Compound & Symmetry & System & Theory & Remark & Result & measured \\
\hline
Fe5Sn & P-3m1 & -4.5% biaxial strain in the (0001) plane, other dimensions held & PBEsol & - & electronic density of states near the Fermi level (within about 0.2 eV) 0.829 states/eV per atom; spin polarisation of the electronic states near the Fermi level -20.77 %; highest spin magnetic moment among all atomic sites 2.310 μ_B; average in-plane stress (σxx + σyy)/2 (tensile > 0) -26.06 GPa & - \\
In2BiSe & Fd-3m & - & vdW-DF3-opt1 & doubtful: it includes the strain energy of another functional's geometry & formation energy from the elements -0.17 eV per atom & - \\
FeCo2Ga & Fm-3m & - & LDA & - & V/N 10.8 Å³/atom & volume 11.80 Å³/atom (diffraction) \\
Ge6Se5Te & C2/m & at 2 GPa & r2SCAN & - & V/N 22.4 Å³/atom & - \\
URhSn & P-62m & - & LDA & - & magnetic moment 0.69 Bohr magnetons per atom & - \\
SrPdFeAs2 & F222 & - & PET-OMat-S (machine-learned potential) & - & V/N 20.1 Å³/atom & - \\
C20H10N2 & P-1 & - & HSE06+D3 & - & computed minimum vertical band gap 1.586 eV & - \\
Sn4H8N2S2 & C2/c & - & r²SCAN+rVV10 & - & hole eff. mass (directional harmonic avg.) 2.446 m_e & - \\
hexagonal zinc selenide & - & -0.75% uniaxial strain along [1-100] & evGW0@r²SCAN & - & computed minimum vertical band gap 2.724 eV & unstrained ZnSe (wurtzite, P63mc): band gap 2.8 eV (300 K, direct) \\
Zn7S5SeTe & R3m & +1.5% uniaxial strain along [0001], other dimensions held & r2SCAN & - & E_strain 1.781 meV per atom; σ (uniaxial, tension positive) 2.026 GPa & - \\
GeNi6Ga & P4/mmm & - & PBEsol & - & electronic density of states near the Fermi level (within about 0.2 eV) 0.936 states/eV per atom; spin polarisation of the electronic states near the Fermi level -27.45 %; highest spin magnetic moment among all atomic sites 0.168 μ_B & - \\
Rb2TlLuCl6 & P4/mmm & - & rev-vdW-DF2 & doubtful: the gap is so narrow that the bands may be inverted & hole eff. mass (directional harmonic avg.) 0.240 m_e & - \\
K2CdTiO4 & I-4 & +1.12% shear strain between [001] and [110] & vdW-DF-C09 & doubtful: the differences between the cells may be largely numerical noise or rounding & electron band mass 0.68 m_e & - \\
Cd2HgS2Te & Cm & - & PET-OMat-S (machine-learned potential) & - & V/N 29.5 Å³/atom & - \\
Pd7Ge & Fm-3m & - & r2SCAN & - & bulk modulus B 184 GPa & - \\
Rh2Pt4In7Sn & Pm & +0.8% uniaxial strain along [100] & HSE06 & - & electronic density of states near the Fermi level (within about 0.4 eV) 0.399 states/eV per atom & - \\